First-principles data

With BEEF-vdW, we obtain for the (001) surface of NbRuP (space group Pnma) (7.1 Å film) a near-Fermi-level density of states (DOS, window half-width ≈ 0.2 eV) of 0.852 states/eV per atom. Calculations on TiSiC2 (space group Pmc21) with PET-MAD-S 1.6 (machine-learned potential) (remark: doubtful: the cell is unstable against strain in DFT) yield a Hill shear modulus of 79.44 GPa, a Hill-averaged Young's modulus of 202.2 GPa, a Voigt-Reuss-Hill Poisson ratio ν_VRH of 0.273, a speed of sound (longitudinal, polycrystalline) of 8.307 km s⁻¹, a transverse sound velocity v_t of the polycrystalline aggregate of 4.642 km s⁻¹ and a Debye characteristic temperature from elastic data of 686.5 K. Calculations on Ga8Te3Se5 (space group Cm) with r2SCAN+D3(BJ) yield a formation energy of -0.6 eV atom⁻¹. With DFT-r2SCAN, we obtain for the (110) surface plane of tetragonal CrScO4 (space group I41/amd) (4.8 Å thick film) a specific surface energy of 0.8 J m-2. Calculations on Cl_{S} (site 6 of 7) in monoclinic GeSb4S7 (space group P21/m) (1 in every 28 substituted) with DFT-HSE06 (remark: doubtful: it includes the strain energy of another functional's geometry) yield a substitution energy E_sub of 0.3 eV. With DFT-PBEsol, we obtain for the (001) surface plane of tetragonal Cu5Pt4 (space group I4/mmm) (3.8 Å thick film) a work function φ of 5.3 eV. Calculations on the (100) surface plane of tetragonal ZnPd6Si (space group I4/mmm) (8.1 Å thick film) with DFT-PBEsol yield a calculated energy gap of 0.0 eV. Calculations on the (010) surface plane of monoclinic BiSb3Te6 (space group P21/m) (8.5 Å thick film) with HISS yield a calculated E_g (direct) of 1.142 eV. As measured, bulk BiSb3Te6 (alloy, R-3m) has a band gap of 0.17 eV (FTIR absorption edge). Calculations on Br_{O} in cubic ReO3 (space group Pm-3m) (1 in every 24 substituted) with DFT-HSE06 (remark: doubtful: it includes the strain energy of another functional's geometry) yield a substitution energy E_sub of 4.2 eV. With DFT-r2SCAN, we obtain for monoclinic Na2Cd2PBi (space group Cm) a volume of 26 Å^3/atom. Calculations on the (100) surface plane of tetragonal FeMnCaSi2 (space group I-4m2) (5.8 Å thick film) with DFT-r2SCAN yield a specific surface energy of 1.5 J m-2. With r2SCAN+rVV10, we obtain for hexagonal Mo3WS6Te2 (space group P-6m2) a calculated ε(lowest unoccupied) − ε(highest occupied) of 0.000 eV. Calculations on Ir_{Rh} in orthorhombic RhCuSiS4 (space group Imma) (1 in every 4 substituted) with DFT-r2SCAN yield an a-axis length of 6.841 angstrom, a b of 7.007 angstrom, a length of lattice vector c of 9.652 angstrom, a mean dopant-site bond length (CN = 6) of 2.357 angstrom and a relative change in mean atomic volume of 0.203 %. Calculations on Si_{Bi} (site 2 of 3) in monoclinic Bi3SbTe6 (space group P21/m) (1 in every 12 substituted) with DFT-HSE06 (remark: doubtful: it includes the strain energy of another functional's geometry) yield a substitution energy E_sub of 1.5 eV. Calculations on a (100) thin film of GaPd2Mn (t_film ≈ 8 Å, surface ∥ parent {110}_tet, Al replacing the outermost Ga) with DFT-HSE06 yield a maximum atom-resolved spin moment of 4.599 μ_B. Calculations on monoclinic AgBa2B2O6 (space group C2/m) with rMS-RPBEl yield a near-Fermi-level density of states (DOS, window half-width ≈ 0.4 eV) of 0.112 states/eV per atom. Calculations on the (100) surface of Ir2CoNi (space group I-4m2) (7.2 Å film) with DFT-r2SCAN (remark: doubtful) yield a work function φ of 5.1 eV. With DFT-PBEsol, we obtain for the (001) surface plane of monoclinic Pd2Eu5 (space group C2/c) (7.6 Å thick film) a work function φ of 2.9 eV. With DFT-HSE06, we obtain for neutral Vac_{Co} in tetragonal CoMnV6 (space group P4/mmm) (relative to the pure elements, supercell of 32 atoms) (remark: doubtful: it includes the strain energy of another functional's geometry) an energy of formation of 3.8 eV. With DFT-PBEsol, we obtain for the (100) surface plane of tetragonal Zn2Au4Ce (space group I4/mmm) (10.4 Å thick film) a work function φ of 4.6 eV. Calculations on neutral V_{Sb} (site 1 of 3) in tetragonal Cu3PdBa2Sb4 (space group P-4m2) (simulation box of 30 atoms) with DFT-r2SCAN yield a near-Fermi-level density of states (DOS, window half-width ≈ 0.4 eV) of 0.392 states/eV per atom. With DFT-r2SCAN, we obtain for the (0001) surface plane of rhombohedral Mo4Ti (space group R-3m) (13.6 Å thick film) a work function φ of 3.9 eV. Calculations on neutral V_{Ge} (3-fold site) in trigonal Pd3Pt3Ge2Si (space group P3) (simulation box of 27 atoms) with OFR2 yield a near-Fermi-level density of states (DOS, window half-width ≈ 0.4 eV) of 0.363 states/eV per atom. With OFR2, we obtain for orthorhombic CdMg2S2Se (space group Cmc21) a CBM effective mass of 0.23 m₀. Calculations on monoclinic Cu2Ca2Sr (space group Cc) with DFT-r2SCAN yield a near-Fermi-level density of states (DOS, window half-width ≈ 0.4 eV) of 0.632 states/eV per atom. Calculations on Hf_{Ti} (14-fold site) in tetragonal Ti5Si4 (space group P41212) (1 in every 20 substituted) with DFT-HSE06 (remark: doubtful: it includes the strain energy of another functional's geometry) yield a substitution energy E_sub of 0.6 eV. Calculations on neutral Ti_{i} in hexagonal MoTi2C2Si (space group P-6m2) (relative to the pure elements, supercell of 48 atoms) with MACE-MPA-0 (machine-learned potential) yield an energy of formation of 0.4 eV. Calculations on Zn_{Al} in tetragonal Al2CoIr2VTi2 (space group P-4m2) (1 in every 8 substituted) with DFT-r2SCAN yield a substitution energy E_sub of 1.2 eV. Calculations on tetragonal Zn2Pt3V (space group P4/mmm) with MACE-MPA-0 (machine-learned potential) (remark: without LO-TO splitting) yield a highest-frequency Γ mode without LO–TO splitting of 233 1/cm. Calculations on tetragonal Bi4CuAu5 (space group I4) with DFT-r2SCAN yield a near-Fermi-level density of states (DOS, window half-width ≈ 0.2 eV) of 0.438 states/eV per atom, a Hill shear modulus of 19.73 GPa, a Hill-averaged Young's modulus of 54.45 GPa, a C11 of 105.8 GPa, a C12 of 62.44 GPa and a C13 of 57.63 GPa. Calculations on the (11-20) surface of Nb2CuC (space group P63/mmc) (6.2 Å film) with DFT-HSE06 yield a near-Fermi-level density of states (DOS, window half-width ≈ 0.2 eV) of 0.582 states/eV per atom. Calculations on monoclinic Co8RhTi3 (space group P2/m) with DFT-PBEsol yield a volume of 11 Å^3/atom.